1. YTaO₄ (yttrium tantalate) (P-4m2): HSE06@PBE computed band gap E_g 4.37 eV; vs experimental value: YTaO4 (phase not stated): optical gap 5.0 eV (luminescence excitation spectrum)
2. TaNbC (P3m1), -1.5% uniaxial strain along [0001]: DFT (PBE) mean atomic volume 14.0 Å3/atom
3. Pb4C3Ge (R3m): rev-vdW-DF2 theoretical density 8.818 g/cm3, average distance from each atom to its closest neighbor 2.369 angstrom, a-axis lattice constant 3.893 angstrom, c lattice constant 40.35 angstrom, average first-shell bond length around the Pb site 2.351 angstrom
4. NiPd₂Co (P2/m): DFT (PBEsol) mean atomic volume 12.7 Å3/atom
5. ZrNbCN (P4/mmm): DFT (LDA) computed band gap E_g 0.00 eV
6. ScB2N3 (P63/mmc): rev-vdW-DF2 E_f 0.24 eV/atom
7. Ge8S2Se5Te (Pm), -2% uniaxial strain along [100]: DFT (r2SCAN) CBM effective mass 0.28 m0
8. PbSb (Fm-3m), using the PbBi cell parameters: DFT (PBE) (remark: doubtful: the k-mesh, or the interpolation on it, may be too coarse) N(E) within ~0.2 eV of E_F 0.842 states/eV per atom, Fermi velocity averaged over the Fermi surface 10.47 10⁵ m/s
9. PtHfSe₄ (P2/m), -0.8% (100) biaxial strain: PBE+D3(BJ) total energy per atom referenced to zero strain 1.161 meV per atom, half-trace of the in-plane stress tensor (compression negative) -0.905 GPa
10. In2O3 (C2/m), +2% biaxial strain in the (100) plane: PET-OMAD-S+D3(BJ) (machine-learned potential) mean atomic volume 13.3 Å3/atom; vs experimental value: unstrained In2O3 (R-3c): volume 12.61 Å³/atom (diffraction)
11. Mn3Pt9B5 (Amm2): DFT (PBE) largest single-site spin moment (m_max) 3.910 μ_B
12. TaSbO₅ (I4mm), under an applied pressure of 5 GPa: PET-MAD-S 1.6 (machine-learned potential) mean atomic volume 17.6 Å3/atom